DFT results

L21 MnRh2Ge, (110)-oriented surface, 6.4 Å thick layer by GGA-PBEsol -> density of states within about 0.2 eV of the Fermi energy 0.763 states/eV per atom, spin polarisation near the Fermi level 24.62 %, maximum site-projected spin moment 3.831 μ_B
rutile titanium dioxide, (001)-oriented surface, 7.4 Å thick layer by GGA-PBEsol -> ionisation energy 5.70 eV; vs observed: ionisation energy = 7.36 eV (single crystal, (001) face, photoelectron spectroscopy)
β-gallium(III) oxide, (100)-oriented surface, 11.8 Å thick layer by HSE06@PBE -> ionisation energy 8.32 eV
magnesium titanate in C2/m, No. 12, (001)-oriented surface, 5.9 Å thick layer by GGA-PBE -> theoretical energy band gap 3.42 eV; vs observed: bulk MgTiO3 (R-3): band gap = 3.7 eV (298 K)
MgPb3I8 in P2/m, neutral H interstitial, 24-atom cell by PBE+rVV10L -> M_tot per cell 1 μ_B, maximum site-projected spin moment 0.238 μ_B
GaAl3N3P in P3m1, Zn substituting for Al (site 3 of 3), 16.7% Zn by GGA-PBE -> density of states within about 0.4 eV of the Fermi energy 0.091 states/eV per atom
body-centered cubic tantalum, zirconium at a substitutional site, on 1 of 32 sublattice sites by r2SCAN+rVV10 -> density of states within about 0.4 eV of the Fermi energy 1.249 states/eV per atom
NiFePdCo intermetallic in P31m, No. 157 by PET-OMat-S (machine-learned potential) -> average volume per atom 12.2 Å³ per atom
Na2Mn2AsSb in P4mm, No. 99, neutral manganese vacancy defect, 24 atoms/cell by GGA-PBEsol -> average outward breathing displacement of the defect's nearest neighbours -0.035 angstrom, largest displacement of a host atom 0.165 angstrom
NbAsP, (100) surface slab, ~8 Å thick, indexed on the ordered crystal's axes by GGA-PBEsol -> work function Φ 3.82 eV
KO3Cl in Pnma, No. 62, (100)-oriented surface, 6.9 Å thick layer by r²SCAN -> E_vac − E_CBM 0.67 eV
In4Al2As3N3 in Cm, No. 8 by PET-MAD-S 1.6 (machine-learned potential) -> polycrystalline longitudinal sound velocity 5.046 km/s, S-wave velocity of the polycrystalline material 2.588 km/s, Debye temperature Θ_D from the average sound velocity 321.8 K
WNbO4 (tungsten niobium oxide) in P-6m2, No. 187, neutral oxygen vacancy defect (next to 3 W), 24 atoms/cell by PBE+D3(BJ) -> average outward breathing displacement of the defect's nearest neighbours -0.014 angstrom, largest displacement of a host atom 0.042 angstrom
boron nitride in F-43m, No. 216 by LDA -> theoretical minimum direct energy gap 8.812 eV; vs observed: BN (hexagonal (h-BN), P63/mmc): smallest direct gap = 6.4 eV (film, 300 K, photocurrent spectroscopy)
eta2-AlCu in C2/m, Ag substituting for Cu (site 3 of 3), 1 in 15 by LDA -> density of states within about 0.4 eV of the Fermi energy 0.185 states/eV per atom
Ca4AsSbO in I4mm, No. 107 by GGA-PBEsol -> elastic stiffness c13 27.86 GPa, elastic stiffness c33 86.36 GPa, elastic stiffness c44 33.55 GPa, ν_H 0.218, polycrystalline longitudinal sound velocity 5.262 km/s, S-wave velocity of the polycrystalline material 3.161 km/s
ordered Mg0.75Hg0.25Te in P-43m, No. 215 by GGA-PBEsol -> energy relative to the composition-weighted average of MgTe and HgTe in their F-43m forms 8.371 meV per atom
ordered HgTe0.75Se0.25 in P-43m, No. 215, neutral selenium vacancy defect, 32 atoms/cell by GGA-PBEsol -> average outward breathing displacement of the defect's nearest neighbours -0.210 angstrom, largest displacement of a host atom 2.824 angstrom
Suzuki-type Li6MgCl8 in Fm-3m, neutral Cl vacancy (5-fold site), 30-atom cell by GGA-PBEsol -> M_tot per cell 1 μ_B, maximum site-projected spin moment 0.053 μ_B
ZrS2, sheet by LDA -> E_vac − E_CBM 5.55 eV
ordered W0.5Mo0.5Si2 in C2/m, No. 12 by GGA-PBE -> bulk modulus K 212 GPa
bismuth bromide in C2/m, No. 12 by r2SCAN+D3(BJ) (remark: doubtful: it includes the strain energy of another functional's geometry) -> enthalpy of formation -1.04 eV per atom; vs observed: BiBr3 (P21/c): formation enthalpy = -276 kJ/mol (298 K)
indium monoselenide in R3m, No. 160, 2D sheet, 2-layer slab by PBE+D3(BJ) -> E_vac − E_CBM 4.55 eV; vs observed: InSe (layered, R3m): electron affinity = 4.45 eV (few layers)
In2Al3AsSb4 in R3m, (11-20) surface, 6.7 Å film by PBE+D3(BJ) (remark: doubtful: it includes the strain energy of another functional's geometry) -> surface energy γ 0.62 J m⁻²
L12 PdAu3 in Pm-3m by GGA-PBEsol (remark: doubtful) -> density of states within about 0.4 eV of the Fermi energy 0.336 states/eV per atom
ordered ZnS0.5Se0.5 in R3m, No. 160, (11-20)-oriented surface, 5.9 Å thick layer by PET-OMat-S (machine-learned potential) -> surface energy γ 0.37 J m⁻²
MoFePt2 intermetallic in P4/mmm, No. 123 by GGA-PBE -> theoretical energy band gap 0.00 eV
Ga3PAs2 in P3m1, (11-20) surface, 7.9 Å film by GGA-PBE (remark: doubtful: it includes the strain energy of another functional's geometry) -> surface energy γ 0.61 J m⁻²
Sn6Ge5Si in P1, No. 1 by r²SCAN -> density of states within about 0.4 eV of the Fermi energy 0.066 states/eV per atom
Hf3SSe2Te3 in P3m1, Cl substituting for Te (site 2 of 3), 8.33% Cl by rev-vdW-DF2 -> density of states within about 0.4 eV of the Fermi energy 0.273 states/eV per atom
BaCu2As2 (barium copper arsenide) in I4/mmm, No. 139, (101)-oriented surface, 3.9 Å thick layer by GGA-PBE (remark: doubtful: it includes the strain energy of another functional's geometry) -> surface energy γ 0.58 J m⁻²
diindium pentatelluride in Cmc21, No. 36, 2D sheet, 1-layer by PBEsol+D3 -> ionisation energy 4.91 eV